Calculated properties

DFT (r2SCAN) run on vacancy-ordered double perovskite Rb2TeI6 (space group P4/mnc) finished: theoretical widest gap in the density of states around EF = 1.737 eV, theoretical HOMO-LUMO gap = 1.737 eV; vs experiment: optical gap = 1.46 eV (300 K, diffuse reflectance)
hybrid DFT (HSE06) run on ordered Sn0.125Si0.875C (space group C2) finished: theoretical widest gap in the density of states around EF = 2.339 eV, theoretical HOMO-LUMO gap = 2.339 eV
DFT (LDA) run on InNaSe2 (space group R-3m) finished: theoretical widest gap in the density of states around EF = 0.864 eV, theoretical HOMO-LUMO gap = 0.864 eV
hybrid DFT (HSE06) run on NaLi2AcP2 (space group P-3m1), Sr substituting for Ac, 11.1% Sr (remark: doubtful: differences from other cells or methods may come from unequal k-meshes, smearings or other settings) finished: theoretical widest gap in the density of states around EF = 1.480 eV
DFT-PBEsol run on Al2GaN3 (space group I-4m2), neutral V_N (next to 4 Al), simulation box of 54 atoms finished: theoretical widest gap in the density of states around EF = 2.399 eV, theoretical HOMO-LUMO gap = 0.000 eV; vs experiment: Al2GaN3 (alloy, P63mc): band gap = 4.87 eV (film, optical transmittance and reflectance)
HISS run on MgV2O6 (space group C2/m), As substituting for O (2-fold site), 1 in 36 (remark: doubtful: this method may have relaxed the cell to another structure than the given one) finished: theoretical widest gap in the density of states around EF = 1.857 eV, theoretical HOMO-LUMO gap = 1.857 eV
BEEF-vdW run on NiSr4O6 (space group R-3c) finished: theoretical widest gap in the density of states around EF = 2.340 eV, theoretical HOMO-LUMO gap = 1.210 eV
hybrid DFT (HSE06) run on AlGaS2Se (space group Cm), neutral V_S (2-fold site), simulation box of 30 atoms finished: theoretical widest gap in the density of states around EF = 2.743 eV, theoretical HOMO-LUMO gap = 2.743 eV
DD-RSH-CAM run on ordered In0.25Ga0.25Al0.5N (space group I-42m), neutral V_Ga, simulation box of 32 atoms (remark: doubtful) finished: theoretical widest gap in the density of states around EF = 1.170 eV
hybrid DFT (HSE06) run on B4C (space group Cm), As substituting for C (site 1 of 3), 1 in 12 finished: theoretical widest gap in the density of states around EF = 3.389 eV, theoretical HOMO-LUMO gap = 0.000 eV; vs experiment: undoped B4C (R-3m): band gap = 2.09 eV (boron carbide, exact stoichiometry not stated; later revised value)
r²SCAN+D3(BJ) run on SnHfTe4 (space group Cmc2_1), neutral Xe_i, simulation box of 36 atoms finished: theoretical widest gap in the density of states around EF = 0.488 eV, theoretical HOMO-LUMO gap = 0.488 eV
LMBJ run on wollastonite-type CaGeO3, S_O (site 8 of 9), on 1 of 18 sublattice sites finished: theoretical widest gap in the density of states around EF = 5.720 eV, theoretical HOMO-LUMO gap = 5.720 eV